Simulation summary

crystal, symmetry, case, method, remark, result, expt.
(010)-oriented antimony(III) phosphate surface, "P21/m, #11", 7.3 Å slab, PBEsol, -, mean distance to the nearest neighbour 1.647 Å; distance between the film's outermost nuclei 5.745 Å; shortest distance between two atoms 1.530 Å, -
TiHf2Se4Te2, "P3m1, #156", -, r²SCAN, doubtful, density of states within about 0.4 eV of the Fermi level 0.176 states/eV per atom, -
(100)-oriented TiHfSi2 surface, "Pmn21, #31", 5.5 Å slab, vdW-DF-cx, -, work function 3.78 eV, -
(010)-oriented magnesium orthostannate surface, "Pbam, #55", 14.7 Å slab, rigid-ion Morse (force field), -, surface energy 1.22 J/m², -
La8Sn5Pb, I-4, -, WC, -, density of states within about 0.4 eV of the Fermi level 0.702 states/eV per atom; energy of mixing from La4Pb3 and La4Sn3 in the I-43d structure -0.022 meV/atom, -
HfTiGe2Si2, F222, "(110) surface, 4.4 Å film", AM05, doubtful: it includes the strain energy of another functional's geometry, surface energy 1.39 J/m², -
(010)-oriented Mo2WTa2 surface, "Fmmm, #69", 4.6 Å slab, PBEsol, -, surface energy 2.96 J/m², -
orthorhombic LaScO3, Pnma, -, PBEsol, -, lattice constant a 5.767 Å; lattice constant b 8.041 Å; lattice constant c 5.641 Å; density 5.887 g/cm³; mean distance to the nearest neighbour 2.145 Å; shortest distance between two atoms 2.086 Å, "a = 5.794, b = 8.095, c = 5.678 Å (295 K, on the paper's own axes), density = 5.786 g/cm³ (perovskite, from unit-cell volume)"
AlGa2P2As, "P3m1, #156", "neutral vacant As site (Va_{As}), 24-atom supercell", r²SCAN, -, net spin moment of the cell 0.999 μB; largest spin moment on one atom 0.133 μB, -
(110)-oriented copper aluminum telluride surface, "I-42d, #122", 6.4 Å slab, PBEsol, -, surface energy 0.37 J/m², -
ZrHfAl4C5, "R3m, #160", "N on the C site (N_{C}) (site 4 of 5), doped with 20% nitrogen", PBEsol, -, density of states within about 0.4 eV of the Fermi level 0.084 states/eV per atom, -
YRbF4, "R-3m, #166", -, PBEsol, -, lattice constant a 3.991 Å; lattice constant c 21.78 Å, -
GeBiSb3Te7, "P3m1, #156", "neutral Bi self-interstitial (Bi_{i}), supercell size: 36 atoms, reference: pure elements", rev-vdW-DF2, doubtful, formation energy 2.37 eV, -
Zn2MgS3, "Cm, #8", -, LDA, -, volume 19.5 Å³ per atom, -
yttrium(III) oxide, "Pbcn, #60", -, MACE-MPA-0 (machine-learned potential), -, bulk modulus 143 GPa, "Y2O3 (Ia-3): bulk modulus = 146 GPa (powder, equation of state)"
SnSi4, Cm, "neutral Sn interstitial, 30-atom cell, Si-rich", vdW-DF-C09, doubtful: it includes the strain energy of another functional's geometry, formation energy 3.03 eV, -